* Cu$_{3}$Y$_{3}$SeS$_{5}$ (P31m): SOGGA ΔE$_{f}$ -1.1 eV/atom
* InGaS$_{2}$Se (Cm): MACE-MPA-0 (machine-learned potential) ΔE$_{f}$ -0.6 eV/atom
* WNbZrSnS$_{8}$ (P$\bar{1}$): DFT (PBEsol) ΔE$_{f}$ -0.9 eV/atom
* MoPd3Zn2 (P4/mmm): MACE-MPA-0 (machine-learned potential) ΔE$_{f}$ -0.4 eV/atom
* delta-AuSn: LAK ΔE$_{f}$ 0.0 eV/atom; vs experiment: formation enthalpy = -30.5 kJ/mol (at 273 K, by metal solution calorimetry)
* WRh$_{3}$ (Pm$\bar{3}$m): SCAN ΔE$_{f}$ -0.2 eV/atom
* Rh$_{6}$AsP$_{3}$ (Fmm2): PET-MAD-S 1.6 (machine-learned potential) ΔE$_{f}$ -0.7 eV/atom
* ZnSiN2 (I-42d): DFT (PBEsol) ΔE$_{f}$ -0.9 eV/atom
* Sc$_{2}$Te (P6$_{3}$mc): DFT (r2SCAN) ΔE$_{f}$ -0.7 eV/atom
* sodium hexafluorotantalate (NaTaF$_{6}$) (Fm$\bar{3}$m): MS2 ΔE$_{f}$ -3.1 eV/atom
* MgCu2GeSe3Te (Cm): DFT (r2SCAN) ΔE$_{f}$ -0.5 eV/atom
* Ba2Zn4BiP3 (C222): MACE-MPA-0 (machine-learned potential) (remark: doubtful: it relaxed to a cell whose proportions differ from the given one's by over 8%) ΔE$_{f}$ -0.4 eV/atom
* Ca$_{2}$Pd$_{2}$Cd (Immm): hybrid DFT (HSE06) ΔE$_{f}$ -0.7 eV/atom
* In4As2PSb (I-4): DFT (PBEsol) ΔE$_{f}$ -0.2 eV/atom
* Sn$_{2}$HfO$_{4}$ (P4$_{2}$/mbc): DFT (r2SCAN) ΔE$_{f}$ -2.4 eV/atom
* CoCuIn2 (Imm2): hybrid DFT (HSE06) (remark: doubtful: the cell isn't fully relaxed) ΔE$_{f}$ 0.0 eV/atom
* Sc$_{3}$Pt$_{2}$Zn (P4/mmm): MS1 ΔE$_{f}$ -1.0 eV/atom
* Zn$_{5}$SeTe$_{4}$ (I$\bar{4}$): r²SCAN+rVV10 ΔE$_{f}$ -0.6 eV/atom
* W3MoC2Si2 (P3m1): MS0 ΔE$_{f}$ 0.2 eV/atom
* NaAuS$_{2}$ (P4/mbm): DFT (PBEsol) ΔE$_{f}$ -0.5 eV/atom
* MgHg$_{5}$S$_{3}$Se$_{3}$ (P3m1): DFT (LDA) ΔE$_{f}$ -0.4 eV/atom
* Mg$_{2}$HfTiN$_{4}$ (P2/m): DFT (r2SCAN) ΔE$_{f}$ -1.6 eV/atom
* La$_{5}$C (R$\bar{3}$m): SG4 ΔE$_{f}$ 0.0 eV/atom
* Li4CuNCl2 (Immm): DFT (PBEsol) ΔE$_{f}$ -1.1 eV/atom